Calculated properties

NbTaAsP (space group Imm2, orthorhombic), -2.4% biaxial strain parallel to (010) / LAK / mean atomic volume: 17 Å^3/atom
Ti2LaKO6 (space group Cm, monoclinic) / SevenNet-0 (machine-learned potential) / mean atomic volume: 12 Å^3/atom
InGaNSb (space group R3m), +2.4% biaxial strain in the (10-10) plane / SevenNet-l3i5 (machine-learned potential) / mean atomic volume: 23 Å^3/atom
Ta3C2Si (space group P63/mmc) / PET-OMAD-S (machine-learned potential) / mean atomic volume: 13 Å^3/atom
TaAlO4 (space group P-421m, tetragonal) / PBEsol / mean atomic volume: 11 Å^3/atom; vs lab value: TaAlO4 (C2/m): volume 11.73 Å³/atom (diffraction)
WMoN2 (space group Pmma) / PBE / mean atomic volume: 10 Å^3/atom
CdZnS2 (space group F-43m) / Stillinger-Weber (force field) / mean atomic volume: 22 Å^3/atom
Pb6S3SeTe2 (space group C2/m, monoclinic) / PBE / mean atomic volume: 30 Å^3/atom